KLaPdO3 (C2/m): theory against experiment

Volume: calculated: DFT-PBE 16.56 Å³/atom; SevenNet-l3i5 (machine-learned potential) 16.64 Å³/atom; r2SCAN+rVV10 15.72 Å³/atom; DFT-r2SCAN 16.02 Å³/atom; MACE-MPA-0 (machine-learned potential) 16.79 Å³/atom | lab: 15.97 Å³/atom (294 K, diffraction)